Calculated properties

DFT-PBEsol predicts that CsCl-type TiRu (+3% uniaxial strain along [001]) (remark: without LO-TO splitting) has a highest Γ-point phonon frequency of 222 cm-1. MACE-MPA-0 (machine-learned potential) gives Li4Au2CdSn (R3m) (remark: without LO-TO splitting) a highest Γ-point phonon frequency of 339 cm-1. DFT-PBEsol predicts that fluorite CdF2 (Fm-3m) (-4.5% uniaxial strain along [110]) (remark: without LO-TO splitting) has a highest Γ-point phonon frequency of 314 cm-1. Experimentally, unstrained CdF2 (Fm-3m) has a highest zone-centre phonon of 315 cm⁻¹ (300 K, Raman scattering). DFT-PBE predicts that alpha-Co (-1.5% biaxial strain in the (0001) plane) (remark: without LO-TO splitting) has a highest Γ-point phonon frequency of 238 cm-1. Tersoff (force field) predicts that SiGe (#8) (at 1.5 GPa) (remark: without LO-TO splitting) has a highest Γ-point phonon frequency of 522 cm-1. In the lab, Si0.5Ge0.5 (diamond-type random alloy, Fd-3m) shows a highest zone-centre phonon of 490 cm⁻¹ (film, 300 K, Raman scattering). DFT-r2SCAN gives Cd₃Hg₃Zn₂Se₈ (#35) (remark: without LO-TO splitting) a highest Γ-point phonon frequency of 210 cm-1. PBE+D3(BJ) gives HfPtS4 (P2/m) (+0.75% biaxial strain in the (100) plane) (remark: without LO-TO splitting) a highest Γ-point phonon frequency of 344 cm-1. DFT-r2SCAN predicts that Mg₂Cl₃Br (#187) (remark: without LO-TO splitting) has a highest Γ-point phonon frequency of 341 cm-1. PBE+rVV10L gives hexagonal-diamond Ge (#194) (-1% biaxial strain in the (0001) plane) (remark: without LO-TO splitting) a highest Γ-point phonon frequency of 288 cm-1. Measurements on unstrained Ge (4-layer polytype, P63/mmc) find a highest zone-centre phonon of 299 cm⁻¹ (powder, Raman). DFT-PBEsol gives In₇P₆As (#8) (remark: without LO-TO splitting) a highest Γ-point phonon frequency of 329 cm-1. PET-MAD-S 1.6+D3(BJ) (machine-learned potential) gives tetradymite-type Sb₂SeTe₂ (+3.6% uniaxial strain along [0001]) (remark: without LO-TO splitting) a highest Γ-point phonon frequency of 189 cm-1. As measured, unstrained Sb2SeTe2 (rhombohedral tetradymite-type, R-3m) has a highest zone-centre phonon of 168 cm⁻¹ (300 K, polarised micro-Raman). EAM (force field) gives FeAu₂Ni (#123) (remark: without LO-TO splitting) a highest Γ-point phonon frequency of 205 cm-1. DFT-PBEsol predicts that GaAlP₂ (#115) (on the lattice of GaAlAs2) (remark: without LO-TO splitting) has a highest Γ-point phonon frequency of 376 cm-1. DFT-PBE gives tetragonal perovskite PbTiO₃ (remark: without LO-TO splitting) a highest Γ-point phonon frequency of 749 cm-1. In experiments on it, the highest zone-centre phonon is 794 cm⁻¹ (tetragonal, single crystal, A1(LO3) mode, Raman). DFT (LDA) gives anatase HfO₂ (remark: doubtful; without LO-TO splitting) a highest Γ-point phonon frequency of 676 cm-1. Measurements on HfO2 (P21/c) find a highest zone-centre phonon of 773 cm⁻¹ (Raman scattering). PET-OMat-S (machine-learned potential) predicts that NiCuAl₂ (#123) (remark: without LO-TO splitting) has a highest Γ-point phonon frequency of 346 cm-1.